Simulation summary

compound; space group; system; method; remark; result; expt.
UAs₂ (uranium arsenide); P4/nmm; -; PBEsol; -; "density of electronic states g(E) within roughly 0.2 eV on either side of the Fermi level 1.730 states/eV per atom; spin polarization near EF 75.25 %; G_Hill 65.23 GPa; Hill-averaged Young's modulus 164.4 GPa; c11 195.1 GPa; c12 112.3 GPa"; -
MgCo₂BiO₆ (magnesium cobalt bismuth oxide); R3; pressurized to 16 GPa; r2SCAN; -; (V − V0)/V0 -7.189 %; -
WNb₃S₇Te; Pm; -2.4% biaxial strain parallel to (001); vdW-DF-C09; -; theoretical band gap 0.00 eV; -
Ba₃Sr₃Pb₂SbGe₃; C2; -1% biaxial strain parallel to (010); SevenNet-l3i5 (machine-learned potential); -; "strain energy Es 1.049 meV per atom; average of the two in-plane principal stresses (tension taken as positive) -0.479 GPa"; -
B2S2O9; C2; +0.5% biaxial strain in the (001) plane; HSE06+D3; -; "a-axis length 7.809 angstrom; unit cell dimension b 4.211 angstrom; c 8.638 angstrom; density 2.694 g/cm³; average distance from each atom to its closest neighbor 1.435 angstrom; shortest O–neighbor distance in the first coordination shell 1.375 angstrom"; B2S2O9 (C2): a = 7.76, b = 4.166, c = 8.613 Å (quoted from Logemann and Wickleder, on the paper's own axes)
Zr₃Hf₂TiGe₂P; Amm2; Amm2 ordering, 33% unlike pairs; r2SCAN; -; "density 8.469 g/cm³; average distance from each atom to its closest neighbor 2.696 angstrom; a-axis length 7.500 angstrom; unit cell dimension b 12.43 angstrom; c 7.193 angstrom"; -
Mo4Re; I4/m; -; r2SCAN; -; density of electronic states g(E) within roughly 0.2 eV on either side of the Fermi level 0.763 states/eV per atom; -
In3AlNAs3; P3m1; on the lattice of Ga3AlNAs3; r2SCAN; -; theoretical band gap 0.00 eV; -
Ta₂Ti₂WRu₃ intermetallic; P4mm; -; r2SCAN; -; "c33 421.4 GPa; c44 68.21 GPa; νH 0.334; aggregate compressional wave velocity VP 5.287 km s⁻¹; transverse wave speed cT in a polycrystalline solid 2.639 km s⁻¹; Debye temperature from elastic constants 354.0 K"; -
NdS₃ (neodymium sulfide); Cmcm; pressurized to 0.5 GPa; rev-vdW-DF2; -; "maximum first-shell Nd–neighbour separation r_max 2.952 angstrom; (V − V0)/V0 -0.953 %"; -
Co₈Mn₃FeGa₄ intermetallic; Pm3̄m; -; SevenNet-0 (machine-learned potential); -; atomic volume 11.8 Å³ per atom; -
VMo₈ intermetallic; I4/mmm; -; BEEF-vdW; -; atomic volume 15.6 Å³ per atom; -
Ca₂Cr₂O₅ (calcium chromium oxide); P4/mmm; at the lattice parameters of Ca₂Ti₂O₅; OFR2; -; "density of electronic states g(E) within roughly 0.2 eV on either side of the Fermi level 0.521 states/eV per atom; spin polarization near EF 99.51 %; largest single-site spin moment (m_max) 2.700 μ_B"; -
Ag₂CdSiS₂Se₂; C2; -; HSE06; -; "optical absorption threshold at 10 per micron 3.404 eV; R at 589 nm 19.67 %; optical constant n at 589 nm 2.588; optical constant k at λ = 589 nm 0.113; optical constant n at 193 nm 2.198; optical constant k at λ = 193 nm 1.465"; -
CoPd₄Ni₂Cu intermetallic; P4mm; +1% biaxial strain parallel to (001); HSE06; doubtful: it relaxed to a cell whose proportions differ from the given one's by over 8%; atomic volume 13.7 Å³ per atom; -
TiMnRh₂ intermetallic; P4/mmm; -; PET-OMat-S (machine-learned potential); not the ground state; lowest zone-center optical phonon frequency (negative if imaginary) 133.1 cm-1; -
Co₂Pd₂Cu₃ intermetallic; Imm2; -; HSE06; -; net magnetization 0.71 Bohr magnetons per atom; -
GaVO₄ (gallium vanadium oxide); Cmmm; -; PBEsol; -; enthalpy of formation -2.10 eV atom⁻¹; -
MgCdS₂ (magnesium cadmium sulfide); P4̄m2; at the lattice parameters of MgCdSe₂; PBEsol+D3(BJ); -; "c33 48.08 GPa; c44 26.53 GPa; νH 0.249; aggregate compressional wave velocity VP 4.368 km s⁻¹; transverse wave speed cT in a polycrystalline solid 2.526 km s⁻¹; Debye temperature from elastic constants 278.5 K"; -
Pb₂CdBeTe₄ (lead cadmium beryllium telluride); P3m1; -; HSE06; -; "theoretical direct band gap 1.371 eV; hole effective mass (harmonic mean over directions) 0.528 mₑ"; -
Ba2Sr2Sb2O; I4/mmm; -; LDA; -; theoretical band gap 0.50 eV; -
SnTiVN₄ (tin titanium vanadium nitride); Cmc2₁; -; TM; doubtful: it includes the strain energy of another functional's geometry; enthalpy of formation -0.64 eV atom⁻¹; -
Ag₃Cu₃Ga₂ intermetallic; Pmmm; -; BEEF-vdW; -; density of electronic states g(E) within roughly 0.2 eV on either side of the Fermi level 0.299 states/eV per atom; -
GaSiGe2C3N; Pm; -; HSE06; -; me* 0.35 mₑ; -